Task: estimate the PBE result for Ca3 Li1 (No. 221) (remark: doubtful: it includes the strain energy of another functional's geometry).
Answer: ΔE_mix vs. Fm-3m Ca and Fm-3m Li 45.28 meV per atom

Task: estimate the PBE+D3 result for a substitutional Si impurity at the Ga site (Si(Ga)) in As2 Ga1 In3 P2 (No. 115) (1 in 4) (remark: doubtful: it includes the strain energy of another functional's geometry).
Answer: ΔE_sub 1.14 eV

Task: estimate the PBEsol result for Li3As (P63/mmc).
Answer: length of lattice vector a 4.357 Å, lattice constant c 7.778 Å, density 2.486 g/cm^3 and average distance from As to its 11 nearest neighbors 2.700 Å
Experimentally, Li3As (P63/mmc) has a = 4.396 Å (Na3As type) and a density of 2.42 g/cm³ (Na3As type).

Q: What does PBE give for Al1 Cu1 In1 (1 1 0) (No. 216) (8.6 Å film) (remark: doubtful)?
A: The DOS near EF (about ±0.2 eV) is 0.501 states/eV per atom.

Task: estimate the MEAM (force field) result for the (110) surface of MnNi4 (I4/mmm) (5.1 Å film).
Answer: surface energy per unit area 1.86 J/m²

Q: What does PBE give for FeB-type TiSi (0 1 0) (No. 62) (7.2 Å film)?
A: The DOS near EF (about ±0.2 eV) is 0.650 states/eV per atom.

Q: What does revPBE give for a neutral B interstitial in β-V2N (P-31m) (27-atom cell)?
A: The DOS near EF (about ±0.4 eV) is 0.636 states/eV per atom.

Task: estimate the WC result for Pt substituting for Co in Fe5Co2 (Fmmm) (under +1.2% of biaxial strain in the (001) plane ({110} on the underlying cubic axes), 25% Pt).
Answer: DOS near EF (about ±0.4 eV) 0.930 states/eV per atom, spin polarisation in the vicinity of the Fermi level -38.76 %, M_tot per cell 31.62 Bohr magnetons and maximum spin magnetic moment on a single atom 2.736 Bohr magnetons

Task: estimate the MEAM (force field) result for the (111) surface of CoCu3 (Pm-3m) (4.1 Å film).
Answer: surface energy per unit area 1.27 J/m²

Q: What does HSE06 give for Cd1 In2 S4 (No. 82)?
A: The computed bandgap is 2.59 eV.
In the lab, Cd1 In2 S4 (thiospinel, Fd-3m) shows a band gap of 2.3 eV (powder, UV-vis/NIR diffuse reflectance).

Task: estimate the SCAN result for a two-dimensional structure of Bi1 Sb1 Se1 Te2.
Answer: conduction band minimum below the vacuum level 4.46 eV

Q: What does r2SCAN give for the (110) surface of YIrC2 (Amm2) (8.5 Å film)?
A: The ionization energy is 3.65 eV.

Task: estimate the PBE result for K2 Pb1 Si1 Te4 (0 1 0) (No. 12) (4.2 Å film).
Answer: average nearest-neighbor distance 2.874 Å, slab thickness d between the centres of the outermost atoms 3.452 Å and min. internuclear distance 2.541 Å

Q: What does RPBE give for Hf2Ta2WC5 (Imm2)?
A: The DOS near EF (about ±0.4 eV) is 0.293 states/eV per atom.

Q: What does LDA give for a substitutional As impurity at the Se site (As(Se)) in Bi2 O2 Se1 (No. 139) (1 in 5)?
A: The maximum spin magnetic moment on a single atom is 0.515 Bohr magnetons.

Q: What does PBEsol give for Nb1 Si4 Ti1 (No. 38) (remark: doubtful: it includes the strain energy of another functional's geometry)?
A: The ΔHf is -0.59 eV per atom.

Q: What does r2SCAN give for Co1 Mg1 O2 (1 0 0) (No. 31) (9.8 Å film) (remark: not the ground state)?
A: The ionization energy is 4.17 eV.

Q: What does LDA give for Mn1 Ni1 S2 (No. 166)?
A: The average vF is 3.813 10⁵ m/s, the spin polarisation in the vicinity of the Fermi level is 4.26 % and the maximum spin magnetic moment on a single atom is 3.127 Bohr magnetons.

Q: What does PBE+D3(BJ) give for Mo3ReS8 (Pmm2)?
A: The ΔHf is -0.87 eV per atom.

Q: What does PET-OMat-S (machine-learned potential) give for Ge3 Pb4 Si5 (No. 156)?
A: The mean atomic volume is 28.1 Å3/atom.

Q: What does PBEsol give for a substitutional Al impurity at the Si site (Al(Si)) (site 1 of 2) in Hf1 O8 Si2 Sn1 (No. 119) (1 in 6)?
A: The ΔE_sub is 2.59 eV.

Q: What does rev-vdW-DF2 give for a two-dimensional structure of Pt2 S2 Se4 Ti1 (No. 8) (2 layers)?
A: The hole conductivity effective mass (directional harmonic mean) is 0.308 m₀.

Q: What does MS2 give for a two-dimensional structure of 1T-SnSe₂ (No. 164) (2 layers)?
A: The conduction band minimum below the vacuum level is 5.21 eV.
In experiments on SnSe2 (P-3m1), the electron affinity is 5.18 eV (n-type).

Task: estimate the rigid-ion Morse (force field) result for ilmenite CoTiO₃.
Answer: mean atomic volume 10.6 Å3/atom
When it is measured, the volume is 10.27 Å³/atom (diffraction).

Q: What does PBEsol give for Cd2P3I (C2/c)?
A: The length of lattice vector a is 8.216 Å, the b-axis lattice constant is 9.260 Å, the lattice constant c is 7.477 Å, the density is 5.267 g/cm^3, the average nearest-neighbor distance is 2.452 Å and the β (conventional cell) is 99.66 deg.
As measured, it has a = 8.255, b = 9.304, c = 7.514 Å (on the paper's own axes).

Task: estimate the rev-vdW-DF2 result for C49 TiSi₂ (0 0 1) (No. 63) (12.5 Å film) (remark: doubtful: it includes the strain energy of another functional's geometry).
Answer: surface energy per unit area 1.79 J/m²

Task: estimate the PBE result for anatase-type ZrO₂ (1 1 0) (7.1 Å film) (remark: doubtful: it includes the strain energy of another functional's geometry).
Answer: surface energy per unit area 1.54 J/m²
Measurements on ZrO2 (amorphous) find a mean surface energy of 0.7 J/m² (surface enthalpy, derived from experimental data).

Q: What does PET-OMat-S (machine-learned potential) give for WN (P63mc)?
A: The mean atomic volume is 11.9 Å3/atom.
When WN (P-6m2) is measured, the volume is 10.23 Å³/atom (diffraction).

Q: What does PBE+D3(BJ) give for a two-dimensional structure of S4 Sn1 V1 (No. 12) (1 layer)?
A: The average nearest-neighbor distance is 2.415 Å, the distance between the outermost atomic planes is 2.896 Å, the length of lattice vector a is 3.427 Å and the b-axis lattice constant is 6.226 Å.

Task: estimate the LDA result for zinc-blende CuCl (1 1 0) (11.2 Å film).
Answer: conduction band minimum below the vacuum level 4.12 eV

Q: What does PBEsol give for a substitutional Si impurity at the Ge site (Si(Ge)) in Ge2 Rh2 Y1 (No. 139) (10% Si)?
A: The DOS near EF (about ±0.4 eV) is 0.470 states/eV per atom.

Q: What does LAK give for Ba2 Nb1 S6 Ti1 (No. 164) (remark: doubtful: it includes the strain energy of another functional's geometry)?
A: The ΔHf is -1.87 eV per atom.